- orthorhombic SrYCuTe3 (strontium yttrium copper telluride) in Cmcm: r2SCAN r2SCAN electronic dielectric constant 8.23
- PbGaO(BO3) in Pnma: r2SCAN r2SCAN electronic dielectric constant 4.05
- YP3O9 in Cc: r2SCAN r2SCAN electronic dielectric constant 2.43
- monoclinic YCuTeS in P2_1/c: r2SCAN r2SCAN electronic dielectric constant 11.59
- AgZn2AlS4 in I-42m: r2SCAN r2SCAN electronic dielectric constant 5.40
- cubic Ba2DySbO6 in Fm-3m: r2SCAN r2SCAN electronic dielectric constant 3.97
- rhombohedral Ca7SnTa12O38 (calcium tin tantalum oxide) in R3: r2SCAN r2SCAN electronic dielectric constant 4.22
- triclinic P4O7S in P-1: r2SCAN r2SCAN electronic dielectric constant 2.92
- Rb3GeSe3 in C2/c: r2SCAN r2SCAN electronic dielectric constant 4.15
- orthorhombic LiBiSiO4 in Pnma: r2SCAN r2SCAN electronic dielectric constant 3.93
- orthorhombic BaYAgSe3 (barium yttrium silver selenide) in Cmcm: r2SCAN r2SCAN electronic dielectric constant 6.57
- trigonal K4Zr5O12 (potassium zirconium oxide) in P-3m1: r2SCAN r2SCAN electronic dielectric constant 3.82
- monoclinic ordered K0.5Li0.5F in C2/c: r2SCAN r2SCAN electronic dielectric constant 1.92
- tetragonal ordered Mg0.8Hg0.2Se in I-4m2: r2SCAN r2SCAN electronic dielectric constant 5.08
- stannite-type silver zinc tin sulfide: r2SCAN r2SCAN electronic dielectric constant 6.90
- CaGe3S4 in Pm: r2SCAN r2SCAN electronic dielectric constant 11.44
- CsCd4As3 in P4/mmm: r2SCAN r2SCAN electronic dielectric constant 10.84
- orthorhombic CuZn3InS5 (copper zinc indium sulfide) in C222_1: r2SCAN r2SCAN electronic dielectric constant 6.30
- Zn2VN3 in Cmc21: r2SCAN r2SCAN electronic dielectric constant 8.07
- CsSbSe2 in P21/c: r2SCAN r2SCAN electronic dielectric constant 6.24
- cubic intermetallic ZrPdSn in F-43m: r2SCAN r2SCAN electronic dielectric constant 18.20
- triclinic Sr8P5F in P1: r2SCAN r2SCAN electronic dielectric constant 6.66
- Rb2Ca2(SO4)3 langbeinite: r2SCAN r2SCAN electronic dielectric constant 2.35
- rhombohedral NaDySe2 (sodium dysprosium selenide) in R-3m: r2SCAN r2SCAN electronic dielectric constant 5.49
- Ag2HgO2 in P43212: r2SCAN r2SCAN electronic dielectric constant 7.29
- orthorhombic ordered Sc0.5Al0.5N in Pna2_1: r2SCAN r2SCAN electronic dielectric constant 5.36
- tetragonal NaAg4F5 (sodium silver fluoride) in I4/m: r2SCAN r2SCAN electronic dielectric constant 4.29
- tetragonal NiSi3P4 in I-42m: r2SCAN r2SCAN electronic dielectric constant 16.01
- cristobalite-type boron phosphate: r2SCAN r2SCAN electronic dielectric constant 2.53; vs experiment: electronic permittivity 2.7 (tetragonal I-4, single crystal, in the basal plane, 300 K, FTIR reflectivity)
- tetragonal Cu2MgGeTe4 in I-42m: r2SCAN r2SCAN electronic dielectric constant 11.78
- tetragonal AgAl5Te8 (silver aluminum telluride) in P-42m: r2SCAN r2SCAN electronic dielectric constant 7.33
- triclinic Mg4TiN4 (magnesium titanium nitride) in P-1: r2SCAN r2SCAN electronic dielectric constant 5.37